DFT results

## (001) HfSnO$_4$ surface (#14), d$_{slab}$ = 5.4 Å
PBEsol results
electron affinity: 4.60 eV

## CdGeI$_4$ (#6), two-dimensional crystal, 3-layer
vdW-DF-C09 results
electron affinity: 4.00 eV

## Al3NPAs (P3m1), (11-20) surface, 7.3 Å film
rSCAN results
electron affinity: 3.89 eV

## (110) rocksalt calcium monoselenide surface, d$_{slab}$ = 12.5 Å
r2SCAN results
electron affinity: 2.30 eV
experiment: CaSe (Fm-3m): electron affinity = 2.32 eV (temperature dependence of conductivity and thermionic emission)

## MgHgBr4, sheet
PBE results
electron affinity: 4.94 eV

## Li2MgZrO4 (I-4m2), (100) surface, 6.3 Å film
PBEsol results
electron affinity: 2.23 eV

## BiInS$_3$, tin on the indium site (Sn$_\text{In}$) in a sheet, sublattice concentration 1/7
PBEsol results
remark: doubtful
electron affinity: 5.10 eV

## CdTe, (110) film, about 9 Å thick, with Se for the outermost Te
PBEsol results
electron affinity: 4.46 eV

## Sb$_4$Se$_3$Te$_3$ (#12), two-dimensional crystal, 1L
rev-vdW-DF2 results
electron affinity: 4.75 eV

## zinc germanium dinitride (ZnGeN$_2$) (#160), (11$\bar{2}$0) slab, d$_{slab}$ = 9.5 Å
LDA results
electron affinity: 5.38 eV

## (010) CsGeBr$_2$Cl surface (#8), d$_{slab}$ = 8.0 Å
HSE06@PBE results
electron affinity: 2.49 eV

## monoclinic AlNbO4 (C2/m), (100) surface, 5.8 Å film
PBEsol results
electron affinity: 3.90 eV

## alpha-tin(II) oxide (#129), two-dimensional crystal, 3-layer
LDA results
electron affinity: 3.93 eV
experiment: SnO (P4/nmm): electron affinity = 3.8 eV (printed film about 4 nm thick, UPS)

## (10$\bar{1}$0) Sc$_2$GaN$_3$ surface (#164), d$_{slab}$ = 5.5 Å
LDA results
electron affinity: 3.73 eV

## (10$\bar{1}$0) wurtzite zinc monoxide surface (#186), d$_{slab}$ = 8.4 Å
PBE+D4 results
electron affinity: 4.76 eV
experiment: electron affinity = 4.6 eV (single crystal, (10-10) face, sputtered and annealed, extrapolated to time zero after annealing, ARUPS)

## (11$\bar{2}$0) ScGaN$_2$ surface (#156), d$_{slab}$ = 6.7 Å
PW91 results
electron affinity: 2.51 eV

## hafnium(IV) silicate (HfSiO$_4$) (#186), (10$\bar{1}$0) slab, d$_{slab}$ = 5.1 Å
PBEsol results
electron affinity: 3.04 eV

## BiSb$_3$Se$_3$Te$_3$, neutral vacancy on the selenium sublattice (V$_\text{Se}$) (next to 2 Bi and 4 Sb) in a sheet, supercell of 20 atoms
PBEsol results
remark: doubtful
electron affinity: 4.12 eV

## KAgBr2 (P-3m1), (10-10) surface, 7.3 Å film
PBEsol results
electron affinity: 3.10 eV

## (10$\bar{1}$0) AuScO$_2$ surface (#194), d$_{slab}$ = 11.2 Å
WC results
electron affinity: 3.34 eV

## 4H-stannic sulfide, two-dimensional crystal, 2-layer
PBEsol+D3 results
remark: doubtful
electron affinity: 5.30 eV
experiment: SnS2 (P-3m1): electron affinity = 4.24 eV

## 1T-hafnium(IV) sulfide (#164), two-dimensional crystal, 1L
LDA results
electron affinity: 5.41 eV

## FeAlF5 (Immm), (100) surface, 7.2 Å film
RPBE results
electron affinity: 3.74 eV

## BiSb$_3$Se$_4$Te$_2$ (#6), two-dimensional crystal, 2-layer
r2SCAN+rVV10 results
electron affinity: 4.68 eV

## SnGeTe2 (P4/mmm), (110) surface, 9.2 Å film
HSE06 results
remark: doubtful: the step to a band edge, which was taken from another method's bands, may not hold here
electron affinity: 3.88 eV

## ceric oxide (CeO$_2$) (#141), (100) slab, d$_{slab}$ = 8.5 Å
HSE06 results
electron affinity: 2.62 eV
experiment: CeO2 (Fm-3m): electron affinity = 4 eV (from conduction band minimum versus vacuum)

## boron monoarsenide (BAs) (#187), two-dimensional crystal, 4-layer
HSE06@PBE results
remark: doubtful
electron affinity: 4.19 eV

## MgZnO2 (P-6m2), (11-20) surface, 8.8 Å film
LDA results
electron affinity: 3.35 eV

## (11$\bar{2}$0) CdZnTe$_2$ surface (#156), d$_{slab}$ = 9.0 Å
PBE results
electron affinity: 3.69 eV

## SnGeN2 (Ima2), (010) surface, 11.7 Å film
PBE0@PBE results
electron affinity: 3.22 eV

## (110) zincblende aluminium arsenide surface, d$_{slab}$ = 8.1 Å
PBE results
electron affinity: 4.19 eV
experiment: AlAs (F-43m): electron affinity = 3.5 eV (approximate value)

## (110) cubic cadmium monosulfide surface (#216), d$_{slab}$ = 12.4 Å
WC results
electron affinity: 4.30 eV
experiment: CdS (P63mc): electron affinity = 4.5 eV (approximate value)